Formula  Space group  Case  observed  Theory  Mean atomic volume [Å³/atom]
AlAgSeS  P$\bar{4}$  superlattice period 2 + 2  -  DFT-PBEsol  22.3
Ga$_2$Sr  I4$_1$/amd  -  -  DFT-PBEsol  24.8
Al2GaP2As  Imm2  -  -  DFT-PBE  21.7
WNbTi2Zr2N6  P3m1  (1,1) superlattice  -  DFT-r2SCAN  10.6
Pd2CoNiSi4  P4mm  1 + 1 superlattice  -  DFT-PBEsol  12.6
VWSeSTe$_2$  P3m1  superlattice period 1 + 1  -  DFT (LDA)  20.6
SnPb$_5$Se$_6$  C2/m  -  -  PET-OMat-S (machine-learned potential)  29.7
theta-TaN  -  -  volume 10.78 Å³/atom (diffraction)  MACE-MPA-0 (machine-learned potential)  10.9
NbP4Re2W  Pmm2  (2,2) superlattice  -  PET-OMAD-S (machine-learned potential)  14.3
VScGe$_2$  Pmn2$_1$  -  -  WC  16.4
RhLaAs  I4$_1$md  -  volume 21.84 Å³/atom (diffraction)  vdW-DF2  24.5
MnP-type PdGe  Pnma  -  volume 15.75 Å³/atom (diffraction)  DFT-r2SCAN  16.1